First-principles data

CaPdAg4 in #216; DFT-PBEsol; density of electronic states g(E) within roughly 0.2 eV on either side of the Fermi level 0.260 states/eV per atom; GH 35.72 GPa; E_VRH 95.25 GPa; c11 131.9 GPa; c12 76.75 GPa; c44 42.47 GPa
La3In2 in Immm, -2.4% biaxial strain in the (010) plane; DFT-HSE06; calculated band gap Eg 0.00 eV
Ti3GaC in Cmcm, -2.4% uniaxial strain along [001], other dimensions held; DFT-r2SCAN; density of electronic states g(E) within roughly 0.2 eV on either side of the Fermi level 0.608 states/eV per atom; E(ε) − E(0) 9.043 meV/atom; uniaxial tensile stress (negative in compression) -8.883 GPa
Y4Sc2C3 in #12; DFT-HSE06; calculated band gap Eg 0.00 eV
ordered GaSe0.5S1.5 in #1; DFT-HSE06 (remark: doubtful); enthalpy of mixing ΔH_mix from the P1 end members GaSe2 and GaS2 -11.29 meV/atom
Ca3MgAg2 in #123; DFT-PBEsol; bulk modulus K 34 GPa
B19 MoRh; PET-OMAD-S (machine-learned potential); GH 108.3 GPa; E_VRH 283.6 GPa; Poisson's ratio (Voigt–Reuss–Hill average) 0.310; polycrystalline longitudinal sound velocity 5.822 km s⁻¹; aggregate shear-wave velocity VS 3.056 km s⁻¹; Debye temperature from elastic wave velocities 419.8 K
NaMgBN2 in I-4m2, -1.5% uniaxial strain along [001]; SevenNet-l3i5 (machine-learned potential); volume per atom 15.1 Å³/atom
CdZn4S2Te3 in R3m, +1.6% biaxial strain in the (10-10) plane, other dimensions held; DFT-PBEsol; E(ε) − E(0) 5.149 meV/atom; mean biaxial stress (tension positive) 1.954 GPa
NbRuSb half-Heusler; DFT-r2SCAN; volume per atom 19.5 Å³/atom
LuHgOS in Cmme; SevenNet-0 (machine-learned potential); volume per atom 18.6 Å³/atom
GeSe in #166; BEEF-vdW (remark: doubtful: it relaxed to a cell whose proportions differ from the given one's by over 8%); volume per atom 27.5 Å³/atom; vs measured: GeSe (Pnma): volume 22.91 Å³/atom (diffraction)
MgCu2Se2 in P-3m1; evGW0@PBEsol; calculated lowest direct bandgap 1.131 eV
SnSTe in #186; HSE06+D3(BJ); volume per atom 25.3 Å³/atom
Mg6Ga2N in Fm-3m; AM05; volume per atom 17.6 Å³/atom
NiCu2Pt in #123, on the lattice of NiCu2In; PBEsol+SOC; net magnetic moment μ 0.01 μ_B/atom